Simulation summary

Formula & Space group & System & Functional & Remark & Result & lab value \\
\hline
Li$_{2}$WO$_{3}$(TeO$_{3}$) & P2$_{1}$/c & - & r2SCAN0 & - & V/N 12.0 Å³ per atom & volume = 12.21 Å³/atom (293 K, diffraction) \\
Bi$_{4}$GeTe$_{7}$ & P$\bar{3}$m1 & - & HSEsol & - & V/N 32.5 Å³ per atom & - \\
ulexite (NaCaB$_{5}$O$_{6}$(OH)$_{6}$·5H$_{2}$O) & - & - & SCAN & - & V/N 8.2 Å³ per atom & volume = 8.61 Å³/atom (diffraction) \\
Heusler Pd$_{2}$TiIn & - & - & SCAN & - & magnetic moment per atom 0.00 μB/atom & - \\
cubic GaV$_{4}$S$_{8}$ & - & - & r2SCAN & - & formation energy from the elements -1.14 eV atom⁻¹ & - \\
hashemite (BaCrO$_{4}$) & - & - & PBE+D3 & - & V/N 15.5 Å³ per atom & volume = 15.38 Å³/atom (diffraction) \\
ilmenite NiTiO$_{3}$ & - & - & vdW-DF3-opt2 & - & spin moment per Ni atom 1.47 μ_B & ordered moment = 2.25 μB (ilmenite, for Ni) \\
Li2B4O7 & I41cd & - & r2SCAN, Reuss's bound, as under hydrostatic pressure & - & bulk modulus B$_{0}$ 38 GPa & - \\
TmPt$_{2}$ & Fd$\bar{3}$m & - & PBE & - & V/N 18.6 Å³ per atom & volume = 17.97 Å³/atom (diffraction) \\
Pr$_{2}$Te$_{4}$O$_{11}$ & C2/c & - & HSE06 & - & unit cell dimension a 12.737 Å; b-axis length 5.295 Å; lattice parameter c 16.597 Å; lattice angle β 104.31 degrees & - \\
sillenite Bi$_{12}$SiO$_{20}$ & - & at the r2SCAN geometry & G0W0@PBE & - & calculated min. direct gap 3.92 eV & - \\
Ca$_{12}$Al$_{14}$O$_{33}$ & I$\bar{4}$ & - & PBEsol & the highest of several in any direction & wavenumber of the LO mode at the zone centre 912 cm⁻¹ & - \\
Pr$_{3}$Ga$_{3}$Ge$_{2}$O$_{10}$S$_{3}$ & P$\bar{6}$2c & - & r2SCAN & - & V/N 15.6 Å³ per atom & - \\
CeTe$_{3}$ & Cmcm & - & HSE06+D3 & - & formation energy from the elements -1.24 eV atom⁻¹ & - \\
GaP & - & - & PET-MAD, harmonic, on a structure that the potential relaxed and DFT didn't & - & zone-centre transverse optical phonon frequency 349 cm⁻¹ & zone-centre TO phonon = 366 cm⁻¹ (table mostly at 300 K) \\
Ag$_{2}$CrO$_{4}$ & Pnma & - & r2SCAN & - & cohesive energy (E$_{c}$) 4.10 eV atom⁻¹ & - \\
Na$_{2}$In$_{2}$GeS$_{6}$ & Cc & - & HSE06 & - & calculated E$_{g}$ 3.43 eV & band gap = 3.17 eV (powder, 298 K, UV-vis diffuse reflectance) \\
monoclinic As$_{2}$Te$_{3}$ & - & - & r2SCAN+rVV10 & - & bulk modulus B$_{0}$ 26 GPa & bulk modulus = 24 GPa (powder, high-pressure X-ray diffraction) \\
PbVO$_{3}$Cl & Pnma & - & optB88-vdW & - & V/N 16.1 Å³ per atom & - \\
beta-MnS & F$\bar{4}$3m & - & RPBE & - & V/N 21.7 Å³ per atom & volume = 21.95 Å³/atom (diffraction) \\
CaIrO3 & Cmcm & - & optB86b-vdW & - & calculated E$_{g}$ 0.00 eV & band gap = 0.34 eV (post-perovskite, resistivity) \\
rock-salt TaC & - & - & PBE & - & V/N 11.2 Å³ per atom & volume = 11.04 Å³/atom (diffraction) \\
chiolite Na$_{5}$Al$_{3}$F$_{14}$ & - & - & PBE & - & formation energy from the elements -3.23 eV atom⁻¹ & formation enthalpy = -7581.4 kJ/mol (chiolite, single crystal, 298.15 K, solid-electrolyte emf) \\
6H-perovskite Ba$_{3}$ZnSb$_{2}$O$_{9}$ & - & - & PBE & - & formation energy from the elements -2.05 eV atom⁻¹ & - \\